Calculated properties

With GFN1-xTB (tight binding), we obtain for InGa3O6 (Cm) (biaxial ε∥ = +3%, (001) plane) an elastic strain energy of 14.88 meV per atom and a mean in-plane stress σ∥ (positive = tensile) of 6.413 GPa.
Experimentally, LiI (Fm-3m) has a static permittivity of 16.85. With GGA-PBEsol, we obtain for rock-salt LiI a static dielectric constant of 14.0.
With GGA-PBE, we obtain for a 2D sheet of MnCl3 a net spin moment of 1.00 μB per atom.
With rev-vdW-DF2, we obtain for MnSbTe3 (C2/m) a mean atomic volume of 29.1 A^3/atom.
With PBE+D3(BJ), we obtain for TiReS3Se (P3m1) (biaxial ε∥ = -1%, (0001) plane) a lattice constant a of 3.254 Å, a unit cell dimension c of 23.45 Å, a D_calc of 6.320 g/cc, an average nearest-neighbour interatomic distance of 2.419 Å, a smallest first-neighbour distance of titanium of 2.392 Å and a maximum first-shell bond length around titanium of 2.531 Å.
Calculations on InB3N4 (P-43m) with GGA-PBE yield a mean atomic volume of 8.1 A^3/atom.
Calculations on TbMn9In2 (P63/mmc) with GGA-PBE yield a formation energy from the elements of 0.15 eV atom⁻¹.
Calculations on La2RuAlO6 (P4/mmm) with GGA-PBEsol yield a D_calc of 7.284 g/cc, an average nearest-neighbour interatomic distance of 2.061 Å, a lattice constant a of 3.853 Å, a unit cell dimension c of 7.709 Å and an average Ru-site bond length (6 nearest neighbors) of 1.952 Å.
With GGA-PBEsol, we obtain for Ni3Al4 (C2/m) a mean atomic volume of 14.0 A^3/atom.
With GGA-PBE, we obtain for γ-Ge3N4 (Fd-3m) a mean atomic volume of 10.3 A^3/atom.
Calculations on SrMg (Pm-3m) (at the lattice parameters of SrCd) with GGA-PBEsol yield an average nearest-neighbour interatomic distance of 3.446 Å and an average Mg-site bond length (8 nearest neighbors) of 3.446 Å.
With GGA-PBEsol, we obtain for AgAlO2 (R-3m) an average high-frequency dielectric constant of 5.643, a directionally averaged long-wavelength refractive index of 2.376 and a birefringence Δn (ne − no) of 0.238.
Calculations on Pb2ZrHfO6 (P4mm) with RPBE (remark: doubtful: it includes the strain energy of another functional's geometry) yield an E − E(Cm) of 8.51 meV per atom.
With GGA-PBEsol, we obtain for C14 Laves phase TiFe2 (under uniaxial strain of +3% in the [11-20] direction) a net spin moment of 0.40 μB per atom.
Calculations on Ba3Y2O6 (I4/mmm) with GGA-PBEsol yield a mean atomic volume of 18.3 A^3/atom.
With PET-OMAD-S (machine-learned potential), we obtain for Pd5PtGe3 (Amm2) (-1.5% biaxial strain in the (001) plane) a mean atomic volume of 14.7 A^3/atom.
Calculations on HfSi2O6 (C222) (at 4 GPa) with GGA-PBE (remark: doubtful) yield a directional harmonic mean hole mass ⟨1/mh*⟩⁻¹ of 1.887 mₑ.
Calculations on RuIr (P-6m2) with GGA-PBEsol (remark: without LO-TO splitting) yield a top zone-centre optical mode of 229 cm-1.
Measurements on PbTiO3 (P4mm) find a volume of 12.63 Å³/atom (diffraction). Calculations on cubic PbTiO3 (Pm-3m) with PET-MAD-S 1.6 (machine-learned potential) yield a mean atomic volume of 12.2 A^3/atom.
When SiC (3-layer polytype, F-43m) is measured, the highest zone-centre phonon is 795 cm⁻¹ (Raman). Calculations on 2H-SiC with PET-OMat-S (machine-learned potential) (remark: without LO-TO splitting) yield a top zone-centre optical mode of 806 cm-1.
Calculations on thortveitite-type In2Ge2O7 (C2/m) (under uniaxial strain of +2% in the [010] direction) with TPSS yield a directional harmonic mean hole mass ⟨1/mh*⟩⁻¹ of 1.361 mₑ.
With GGA-PBE, we obtain for NaAg2 (Fd-3m) (at 2.5 GPa) (remark: doubtful) a lowest zone-centre optic mode frequency (negative when imaginary) of 55.97 cm-1.
With GFN1-xTB (tight binding), we obtain for WMoS2Se2 (Pm) a mean atomic volume of 18.1 A^3/atom.
With r2SCAN+rVV10, we obtain for Re2O4Cl5 (P1) (biaxial ε∥ = +1.5%, (001) plane) a maximum spin magnetic moment on a single atom of 0.783 μB, an elastic strain energy of 0.253 meV per atom and a mean in-plane stress σ∥ (positive = tensile) of 0.272 GPa.
Calculations on a 2D sheet of Hf2Zr2Se4Te3S (uniaxial strain εxx = +2%, x ∥ shortest lattice vector) with GGA-PBE yield an ionisation energy of 5.07 eV.
With optB88-vdW, we obtain for HfMo2VO8 (P-4m2) a net spin moment of 0.14 μB per atom.
With revPBE, we obtain for PtAu (P-6m2) (biaxial ε∥ = +2.25%, (0001) plane) (remark: doubtful) a D(E) averaged from about 0.2 eV below to about 0.2 eV above EF of 0.600 states/eV per atom and an elastic strain energy of 14.46 meV per atom.
Calculations on SnGeSb4Te8 (Cm) (-1.5% biaxial strain in the (100) plane) with PBE+D3(BJ) yield a maximum first-shell bond length around tin of 3.289 Å and a strain perpendicular to the (100) plane of 1.762 %.
With r2SCAN+D3(BJ), we obtain for BiGaSe2Te (R3m) a D(EF) of 0.028 states/eV per atom.
With HSEsol, we obtain for Li7SbO6 (R3) a theoretical electronic band gap of 5.17 eV.
With GGA-PBE, we obtain for SnSi3Ge4 (Cm) (Cm order with 33% unlike pairs) a mean atomic volume of 23.8 A^3/atom.
With MEAM (force field), we obtain for FePd (R-3m) a bulk modulus of 169 GPa.